Simulation summary

At the PBEsol level, rhombohedral AlLaO3 (uniaxial strain ∥ [11-20]: +2.25%, transverse dimensions constant) shows a calculated smallest direct gap of 3.728 eV. In experiments on unstrained AlLaO3 (R-3c), the band gap is 5.6 eV (single crystal, optical measurement).

At the PBEsol level, K2S3 (Pnma) (remark: doubtful) shows a mean electron mass of 0.69 m_e.

According to LDA, In4NPAs2 (Cm) (remark: doubtful) has an elastic Debye temperature of 253.7 K.

At the PBEsol level, rhombohedral MgSiN2 (R3m) (remark: without LO-TO splitting) shows a top optical phonon of 1045 cm-1. In experiments on MgSiN2 (wurtzite-derived orthorhombic, Pna21), the highest zone-centre phonon is 1026 cm⁻¹ (powder, Raman).

According to MACE-MPA-0 (machine-learned potential), tetragonal Co2LuGeSi (I4mm) (remark: without LO-TO splitting) has a top optical phonon of 357 cm-1.

According to PBEsol, tetragonal ordered Hf0.5Ti0.5S2 (P-4m2) has a calculated band gap of 0.2 eV.

At the HSE06@PBE level, a sheet of PtZrSSe3 (+0.75% biaxial strain in its plane) shows a calculated smallest direct gap of 1.722 eV.

According to SevenNet-0 (machine-learned potential), trigonal Fe2Mn (P-3m1) (-1.5% equibiaxial strain in (10-10)) has an energy relative to the unstrained cell of 1.070 meV/atom and a mean in-plane stress, positive in tension of -0.764 GPa.

At the PBEsol level, rhombohedral B4AlNAs4 (R3m) (keeping the B4AlNP4 lattice) (remark: doubtful) shows a static permittivity of 10.

According to PBEsol, L10 PtMn (+1% equibiaxial strain in (001)) (remark: doubtful: the run may have ended in a false, metastable or unconverged electronic or spin state) has a strain normal to the (001) plane of -1.066 %.

According to RPBE, orthorhombic FeLi3N2 (Ibam) (sheared by +1.8% between the [001] and [100] axes) has a density of states within about 0.4 eV of the Fermi level of 0.351 states/eV per atom, a spin polarisation near the Fermi level of -40.04 % and a largest spin moment on one atom of 0.830 μB.

At the PET-OMAD-S (machine-learned potential) level, rhombohedral NiCo3Si4 (R3) (-1% equibiaxial strain in (11-20)) shows a volume of 11 Å³/atom.

At the r²SCAN level, B2 RuTi (+3.6% equibiaxial strain in (111)) shows a volume of 15 Å³/atom. As measured, unstrained RuTi (Pm-3m) has a volume of 14.47 Å³/atom (diffraction).

According to PBEsol, orthorhombic GeSi5 (Pmma) (-1.6% axial strain in the [010] direction) has a volume of 20 Å³/atom.

At the PBEsol level, rhombohedral InCdGaO4 (R3m) (remark: doubtful) shows a hole mass (harmonic mean over directions) of 0.911 m_e.

According to LAK, tetragonal Bi2SnCa (P4/mmm) has a calculated band gap of 0.0 eV.